Computed values

Compound	Symmetry	System	Theory	Remark	Result	expt.
PdSrP	P6$_{3}$/mmc, #194	-	PET-OMAD-S (machine-learned potential)	-	compression modulus 77 GPa	-
3R-TaSe2	R3m	-	HISS	-	electronic density of states near the Fermi level (within about 0.2 eV) 0.629 states/eV per atom; mean magnitude of the group velocity on the Fermi surface 3.373 10⁵ m/s	-
Ge3TiO8	P2/m	-	PET-OMAD-S (machine-learned potential)	-	Hill-averaged shear modulus G$_{H}$ 125.0 GPa; Hill Young's modulus E$_{H}$ 316.3 GPa; isotropic Poisson ratio (VRH) 0.265; speed of sound (longitudinal, polycrystalline) 8.319 km s⁻¹; polycrystalline transverse sound velocity 4.706 km s⁻¹; Debye temperature Θ$_{D}$ from the average sound velocity 731.9 K	-
ZnCd$_{4}$Se$_{5}$	I-4m2, #119	-	AM05	-	harmonic mean of the directional hole effective masses 0.185 mₑ	-
Al$_{4}$InSbAs$_{4}$	R3m, #160	-	HSE06	-	calculated bandgap energy 1.34 eV	-
Sn$_{2}$GeSi$_{2}$	R-3m, #166	+1.6% biaxial strain in the (0001) plane	r2SCAN	-	out-of-plane strain ε$_{⊥}$ for the (0001) orientation -0.677 %	-
InB$_{2}$AlN$_{4}$	I-4, #82	-	r2SCAN	-	lowest zone-center optical phonon frequency (negative if imaginary) 254.4 cm-1	-
CuAu	I4$_{1}$/amd, #141	-	HSE06	-	lowest zone-center optical phonon frequency (negative if imaginary) 98.31 cm-1	-
SnZrS$_{2}$Se$_{2}$	Cm, #8	-	rVV10	-	electronic density of states near the Fermi level (within about 0.2 eV) 0.234 states/eV per atom; Hill-averaged shear modulus G$_{H}$ 14.03 GPa; Hill Young's modulus E$_{H}$ 35.68 GPa; isotropic Poisson ratio (VRH) 0.272	-
W$_{3}$Nb$_{2}$	R-3m, #166	-	PET-OMAD-S (machine-learned potential)	-	lowest zone-center optical phonon frequency (negative if imaginary) 146.1 cm-1	-
Nb2PtAl3	Cmmm	-	BEEF-vdW	-	electronic density of states near the Fermi level (within about 0.2 eV) 0.328 states/eV per atom	-
Ni2CuIn	P4/mmm	-	LDA	-	Debye temperature Θ$_{D}$ from the average sound velocity 397.0 K	-
CoNi5	P4/mmm	+0.8% uniaxial strain along [110]	HSE03	doubtful: the cell isn't fully relaxed	magnetic moment per atom 1.06 Bohr magnetons per atom	-
InNa$_{3}$P$_{2}$	Ibam, #72	-2% biaxial strain in the (001) plane	r2SCAN	-	cell length a 6.553 Å; b 13.49 Å; c-axis lattice parameter 6.550 Å; ρ 2.819 g/cm^3; average nearest-neighbor distance 2.717 Å; shortest Na–X distance (X in the first shell) 2.796 Å	-
InZnSr$_{4}$	P4/mmm, #123	+2.4% uniaxial strain along [001]	SevenNet-0 (machine-learned potential)	-	strain energy 1.372 meV atom⁻¹; longitudinal stress in uniaxial tension (+) or compression (−) 0.474 GPa	-
cotunnite-type CaF$_{2}$	-	-	PBEsol	-	lowest zone-center optical phonon frequency (negative if imaginary) 84.72 cm-1; average κ$_{L}$ at room temperature 2.438 W/(m K); isotropic average of the lattice thermal conductivity tensor at room temperature in the absence of isotopic disorder 2.441 W/(m K)	CaF2 (Fm-3m): thermal conductivity = 9.7 W/(m K) (295 K, two-strip method)
Au$_{2}$AsPO$_{8}$	C2, #5	+3.6% uniaxial strain along [010]	DD-RSH-CAM	-	calculated direct band gap 5.404 eV	-
Ga3Al2P5	I-4m2	-	PET-OMat-S (machine-learned potential)	-	atomic volume 20.9 Å3/atom	-
PtBa$_{2}$H$_{4}$	I4/mmm, #139	on the lattice of Sr2PtH4	PBEsol	-	lowest zone-center optical phonon frequency (negative if imaginary) 79.89 cm-1	-
W$_{2}$MoN$_{6}$	C222, #21	at 1.5 GPa	PBEsol	-	lowest zone-center optical phonon frequency (negative if imaginary) -25.73 cm-1	-
ScY$_{2}$MgN	P4/mmm, #123	-	BLYP	-	lowest zone-center optical phonon frequency (negative if imaginary) 109.6 cm-1	-
AlNiRuTa	F-43m, #216	-	r2SCAN	-	formation enthalpy -0.52 eV/atom	-
Ba3Ag2Cd2As4	P-3m1	-	PBEsol	-	atomic volume 26.7 Å3/atom	-
TiNbN	P4/nmm	-	PET-OMat-S (machine-learned potential)	-	Hill-averaged shear modulus G$_{H}$ 100.1 GPa; Hill Young's modulus E$_{H}$ 259.8 GPa; C11 361.3 GPa; C12 126.6 GPa; C13 151.1 GPa; C33 347.0 GPa	-
AlCaNaH$_{6}$	F-43m, #216	-	r2SCAN	-	electron effective mass 0.55 mₑ	-
Ta2ZrV2N5	P3m1	-	PET-OMAD-S (machine-learned potential)	-	atomic volume 10.0 Å3/atom	-
BaNiO3	P63mc	under biaxial strain of +1% in the (0001) plane	PBEsol	doubtful	average ε$_{∞}$ 6.239; orientationally averaged refractive index in the long-wavelength limit 2.498	-
Hg2STe	P-4m2	-	PBEsol	without LO-TO splitting	ω$_{max}$(Γ) 213 cm-1	-
Au3Cu	Pm-3m	-4.5% uniaxial strain along [111]	r2SCAN	doubtful	electronic density of states near the Fermi level (within about 0.2 eV) 0.280 states/eV per atom; mean magnitude of the group velocity on the Fermi surface 9.714 10⁵ m/s; strain energy 10.35 meV atom⁻¹	-
CuPtMg$_{2}$	Cmmm, #65	on the lattice of Mg2PtPd	TM	-	calculated bandgap energy 0.00 eV	-
Ti	P6/mmm	+2.4% uniaxial strain along [1-100], other dimensions held	PBEsol	-	mean magnitude of the group velocity on the Fermi surface 2.129 10⁵ m/s; strain energy 5.818 meV atom⁻¹; longitudinal stress in uniaxial tension (+) or compression (−) 4.657 GPa	-
rock-salt CsF	-	-	r2SCAN	-	harmonic mean of the directional hole effective masses 1.966 mₑ	-